DFT results

post-aragonite CaCO₃, external pressure of 6 GPa
functional: AM05
remark: doubtful
me*: 1.81 m_0

L10 MnPd (space group P4/mmm)
functional: GGA-PBEsol
remark: not the ground state
mass per unit volume: 9.270 g cm⁻³
average nearest-neighbor distance ⟨dNN⟩: 2.665 angstrom
unit-cell edge length a: 2.962 angstrom
unit-cell edge length c: 3.296 angstrom
⟨d⟩ from the Mn site to its 12 NNs: 2.764 angstrom
experimental value: a = 2.877, c = 3.585 Å (diffraction)

HfTiSe₄ (space group C2/m)
functional: HSE06+D3(BJ)
calculated smallest valence-to-conduction band gap at the same k-point: 0.474 eV

Hf2V3Cu (space group R-3m)
functional: r²SCAN
mass per unit volume: 10.06 g cm⁻³
average nearest-neighbor distance ⟨dNN⟩: 2.670 angstrom
unit-cell edge length a: 5.017 angstrom
unit-cell edge length c: 13.02 angstrom
⟨d⟩ from the Cu site to its 6 NNs: 2.609 angstrom

FeRh₂S₄ (space group P1̄)
functional: PET-OMat-S (machine-learned potential)
VRH shear modulus G: 41.10 GPa
Hill Young's modulus EH: 102.8 GPa
maximum zone-centre phonon frequency ω_max of the modelled cell: 353.7 cm⁻¹
νH: 0.251
longitudinal sound speed in the polycrystalline material: 4.652 km/s
polycrystalline transverse sound velocity: 2.684 km/s

ScIn₃C₃ (space group P6₃/mmc)
functional: GGA-PBEsol
bulk modulus B0: 125 GPa

TiAg₄Cu₅ (space group P3m1)
functional: GGA-PBEsol
remark: doubtful
DOS within ~0.2 eV of EF: 0.416 states/eV per atom

PbPr₂Sc₂O₇ (space group I4/mmm)
functional: GAM
DOS within ~0.4 eV of EF: 0.997 states/eV per atom
spin polarisation near the Fermi level: 100 %
maximum site-projected spin moment: 1.987 μB

D019 Ti₃Al, (101̄0)-plane biaxial strain: +1.2%
functional: SevenNet-0 (machine-learned potential)
strain energy Es: 1.322 meV atom⁻¹
avg. in-plane stress (+ = tension): 0.968 GPa

CrIr2Sn (space group Fm-3m)
functional: vdW-DF-cx
DOS within ~0.2 eV of EF: 0.715 states/eV per atom
Fermi velocity averaged over the Fermi surface: 2.265 10⁵ m/s
spin polarisation near the Fermi level: 76.78 %
maximum site-projected spin moment: 2.912 μB

RuVCoGa (space group F-43m), on the lattice of RuFeCoGa
functional: HSE
magnetization M: 0.25 μB/atom
experimental value: unstrained RuVCoGa (alloy, Pm-3m): saturation moment per atom = 0.21 μB (5 K, VSM magnetisation isotherm up to 40 kOe)

InGa₆As₅P₂ (space group Imm2)
functional: PET-MAD-S 1.6 (machine-learned potential)
lowest zone-centre optic mode frequency (negative when imaginary): 45.62 cm⁻¹

Sc2AlInS6 (space group Cm)
functional: rev-vdW-DF2
reciprocal of the direction-averaged inverse hole effective mass: 0.707 m_0

Sc₂Cu (space group I4/mmm)
functional: PET-OMat-S (machine-learned potential)
elastic stiffness constant C44: 45.37 GPa
νH: 0.295
longitudinal sound speed in the polycrystalline material: 5.000 km/s
polycrystalline transverse sound velocity: 2.695 km/s
elastic-constant Debye temperature TD: 330.6 K

Ba₃La₆CoRu₂ (space group P3̄1m)
functional: vdW-DF-cx
DOS within ~0.4 eV of EF: 0.976 states/eV per atom

RbVN₂ (space group Fd3̄m)
functional: PET-MAD-S 1.6 (machine-learned potential)
bulk modulus B0: 115 GPa